Cd1 Ge3 Rh1 (I4mm) | LAK | density of states within about 0.2 eV of the Fermi level 0.320 states/eV per atom
cuprite copper(I) oxide, +1.5% axial strain in the [110] direction | MACE-MPA-0 (machine-learned potential) (remark: without LO-TO splitting) | top optical phonon 597 cm-1; vs observed: unstrained Cu2O (Pn-3m): highest zone-centre phonon = 79 meV, or 637 cm⁻¹ (Γ4- (Γ15-) mode)
cesium bromide (Pm-3m), with the lattice vectors of CsI | GW (G0W0 from PBE) | calculated smallest direct gap 6.156 eV; vs observed: unstrained CsBr (CsCl type, Pm-3m): band gap = 7.3 eV (mostly low-temperature values)
Co1 Fe1 Ni2 (Pmma), +0.8% (001) biaxial strain | DFT (PBE) | net moment 1.37 μB/atom
Ca1 Mg2 Pb1 (P4/mmm) | PET-MAD-S 1.6 (machine-learned potential) | lowest optical phonon at the zone centre (negative if imaginary) 65.29 cm⁻¹
Nb2Mo2CO3 (P3m1) | DFT (PBEsol) | density of states within about 0.2 eV of the Fermi level 0.522 states/eV per atom
Pb1 Si1 Zr2 (Pmn2_1), with the lattice vectors of Zr2SiGe | DFT (PBEsol) | calculated band gap 0.00 eV
Ge1 Hf1 Si1 (C2/c) | r2SCAN meta-GGA | density of states within about 0.2 eV of the Fermi level 0.284 states/eV per atom
TiZr5N6 (C2/m) | DFT (PBE) | density of states within about 0.4 eV of the Fermi level 0.368 states/eV per atom
β-quartz silicon dioxide, +2% uniaxial deformation along [0001], cell otherwise fixed | DFT (PBEsol) | mean electron mass 0.52 m_e; vs observed: SiO2 (amorphous): electron mass = 0.5 m_e (film, tunnelling effective mass, thermally grown thin oxide, Fowler-Nordheim tunnelling)
Al3 Rh1 (Pm-3m) | PET-OMat-S (machine-learned potential) | volume 14.5 Å³/atom
anatase (titania), +2% (001) biaxial strain | r2SCAN meta-GGA | volume 11.6 Å³/atom; vs observed: unstrained TiO2 (I41/amd): volume = 12.01 Å³/atom (diffraction)
CsCdF3 (Pm-3m), on the lattice of CsMgF3 | r2SCAN meta-GGA | lowest optical phonon at the zone centre (negative if imaginary) 56.03 cm⁻¹ | mean electronic relative permittivity 2.693 | long-wavelength refractive index (mean over directions) 1.641 | birefringence (extraordinary less ordinary index) 0.000
C3 Hf1 Nb1 W1 (P3m1) | PET-OMat-S (machine-learned potential) | volume 11.4 Å³/atom
Al1 B1 In1 N3 (P3m1) | r2SCAN meta-GGA | mean electron mass 0.27 m_e
Ag1 Si1 Y1 (P-62m) | AM05 | density of states within about 0.2 eV of the Fermi level 0.165 states/eV per atom
zinc-blende tin carbide | GW (G0W0 from PBEsol) | calculated smallest direct gap 1.281 eV
Ru2SnSeS2 (Pc), +1% biaxial strain in the (010) plane | SevenNet-0+D3(BJ) (machine-learned potential) | volume 17.5 Å³/atom
stannite-type CZGSe, -1.5% (001) biaxial strain | PBE+D3(BJ) | volume 21.7 Å³/atom; vs observed: unstrained Cu2ZnGeSe4 (I-42m): volume = 21.73 Å³/atom (diffraction)
Ti3ReS5Se3 (P3m1) | PET-OMat-S (machine-learned potential) (remark: doubtful: it includes the strain energy of another functional's geometry) | energy of formation -0.84 eV/atom
Cd1 O4 Sn3 (P4mm) | rev-vdW-DF2 | volume 18.0 Å³/atom
Be12 Ni1 (I4/mmm) | PW91 | volume 8.0 Å³/atom
silicon (Ia-3) | r2SCAN meta-GGA (remark: doubtful: it includes the strain energy of another functional's geometry) | energy relative to the lonsdaleite structure 168.1 meV/atom
rhombohedral antimony (R-3m), +1.5% (0001) biaxial strain | DFT (PBEsol) (remark: without LO-TO splitting) | top optical phonon 132 cm-1; vs observed: unstrained Sb (rhombohedral beta-antimony, R-3m): highest zone-centre phonon = 150.1 cm⁻¹ (Raman microscopy)